At the PBE level, orthorhombic CaTi2O5 (Pmmn) (10 GPa) shows a harmonic average of the effective mass of holes over crystal directions of 2.089 m0.

At the PBE+D3(BJ)-ATM level, hexagonal KSrCO3F (P-6m2) ([0001] axis strained uniaxially by +1.5%) (remark: doubtful) shows a harmonic average of the effective mass of holes over crystal directions of 1.927 m0.

At the PBEsol level, monoclinic MgZnO2 (Cm) ([010] axis strained uniaxially by +1.2%) shows a harmonic average of the effective mass of holes over crystal directions of 0.907 m0, a strain energy of 0.551 meV/atom and a uniaxial stress (tension positive) of 1.351 GPa.

At the WC level, monoclinic KNaH2Te2 (Pm) ([010] axis strained uniaxially by +1.2%) shows a harmonic average of the effective mass of holes over crystal directions of 0.519 m0, a strain energy of 0.131 meV/atom and a uniaxial stress (tension positive) of 0.148 GPa.

At the r²SCAN+rVV10 level, hexagonal tungsten dioxide (WO2) (P63/mmc) shows a harmonic average of the effective mass of holes over crystal directions of 0.447 m0.

At the GLLB-SC level, orthorhombic SiMoN2F4 (Amm2) (remark: doubtful) shows a harmonic average of the effective mass of holes over crystal directions of 1.845 m0.

At the LDA level, trigonal HgZn3S4 (P3m1) ((0001) plane strained biaxially by -1.5%) shows a harmonic average of the effective mass of holes over crystal directions of 0.342 m0.

According to LDA, orthorhombic vanadium pentoxide (V2O5) (Pmmn) (uniaxially strained by +2% along [100], zero transverse strain) has a harmonic average of the effective mass of holes over crystal directions of 1.804 m0, a strain energy of 4.203 meV/atom and a uniaxial stress (tension positive) of 6.000 GPa.

According to RPBE, orthorhombic Ba3ZrTi2O9 (Pmm2) (16 GPa) (remark: doubtful) has a harmonic average of the effective mass of holes over crystal directions of 1.254 m0.

At the PBEsol level, pyrite-type CdSe2 ((001) plane strained biaxially by +2%) shows a harmonic average of the effective mass of holes over crystal directions of 0.398 m0, a strain energy of 3.757 meV/atom and a mean in-plane stress σ_∥ (positive = tensile) of 1.288 GPa.

According to GLLB-SC, orthorhombic AlB3N4 (Pmm2) (4.5 GPa) (remark: doubtful) has a harmonic average of the effective mass of holes over crystal directions of 1.156 m0.

At the PBE level, trigonal MgGeZnO3 (P3m1) shows a harmonic average of the effective mass of holes over crystal directions of 4.572 m0.

At the PW91 level, cubic CsRbCd2F6 (Fm-3m) (remark: doubtful) shows a harmonic average of the effective mass of holes over crystal directions of 1.020 m0.

According to revTPSS, rhombohedral Cd3ZnS3Se (R3m) has a harmonic average of the effective mass of holes over crystal directions of 0.312 m0.

According to TPSS, orthorhombic W3MoSe8 (Imm2) ((010) plane strained biaxially by -0.75%) has a harmonic average of the effective mass of holes over crystal directions of 0.903 m0.

According to PBEsol, rhombohedral Sc3GaO6 (R3) (in the In3GaO6 lattice) has a harmonic average of the effective mass of holes over crystal directions of 1.162 m0.

At the PBE level, LiBiHf2O6 (C2/m) (+0.8% biaxial strain in the (001) plane) shows a harmonic average of the effective mass of holes over crystal directions of 2.165 m0, a strain energy of 0.702 meV/atom and a mean in-plane stress σ_∥ (positive = tensile) of 1.084 GPa.

At the PBEsol level, rhombohedral NaLiNb2O6 (R3) ((11-20) plane strained biaxially by -2%) (remark: doubtful) shows a harmonic average of the effective mass of holes over crystal directions of 2.630 m0.

At the PBEsol level, tetragonal Ba2ZrPbO6 (P4/mmm) ((001) plane strained biaxially by +1.2%) (remark: doubtful) shows a harmonic average of the effective mass of holes over crystal directions of 0.857 m0.

At the PBEsol level, Al3InO6 (R3) shows a harmonic average of the effective mass of holes over crystal directions of 2.109 m0.

According to PBE, tetragonal BaO2 (I4/mmm) (+3% uniaxial strain along [110], other dimensions held) has a harmonic average of the effective mass of holes over crystal directions of 2.792 m0, a strain energy of 5.541 meV/atom and a uniaxial stress (tension positive) of 3.255 GPa.

According to PBE+D3(BJ), monoclinic Al5PAs3Sb (Cm) has a harmonic average of the effective mass of holes over crystal directions of 0.353 m0.

According to PBEsol, cubic Ca3VO4 (Pm-3m) has a harmonic average of the effective mass of holes over crystal directions of 3.334 m0, a G_VRH of 88.48 GPa, a Young's modulus E in the Hill approximation of 216.5 GPa, a maximum local spin moment of 2.174 μ_B, a ν_VRH of 0.223 and a longitudinal wave speed c_L in a polycrystal of 7.941 km/s.

At the optB88-vdW level, orthorhombic WMo3Te8 (Pmm2) ([001] axis strained uniaxially by -1%) (remark: doubtful) shows a harmonic average of the effective mass of holes over crystal directions of 1.442 m0.

According to PBEsol, rhombohedral H2HfWO6 (R-3) has a harmonic average of the effective mass of holes over crystal directions of 0.740 m0.

According to PBE, tetragonal Ag2PdBr4 (P4/mmm) (remark: doubtful) has a harmonic average of the effective mass of holes over crystal directions of 1.055 m0.

At the PBEsol level, triclinic HFeO2 (P-1) (6 GPa) shows a harmonic average of the effective mass of holes over crystal directions of 1.119 m0 and a maximum local spin moment of 3.565 μ_B. Experimentally, HFeO2 (Pnma) has an ordered moment of 4.45 μB (for Fe, at 15 K, by neutron diffraction, on a powder).

At the r²SCAN+rVV10 level, trigonal PbSiP2 (P3m1) (remark: doubtful) shows a harmonic average of the effective mass of holes over crystal directions of 0.473 m0.

According to LDA, tetragonal ScInAl2N4 (P4/mmm) (remark: doubtful: the gap is so narrow that the bands may be inverted) has a harmonic average of the effective mass of holes over crystal directions of 0.482 m0.

At the RPBE level, tetragonal AuReO4 (I41/a) shows a harmonic average of the effective mass of holes over crystal directions of 2.191 m0.

According to PBE+D3(BJ), LiCH3O3 (Pna21) (remark: doubtful) has a harmonic average of the effective mass of holes over crystal directions of 5.610 m0.

According to r²SCAN+rVV10, AuP2SbSe6 (C2) has a harmonic average of the effective mass of holes over crystal directions of 0.798 m0.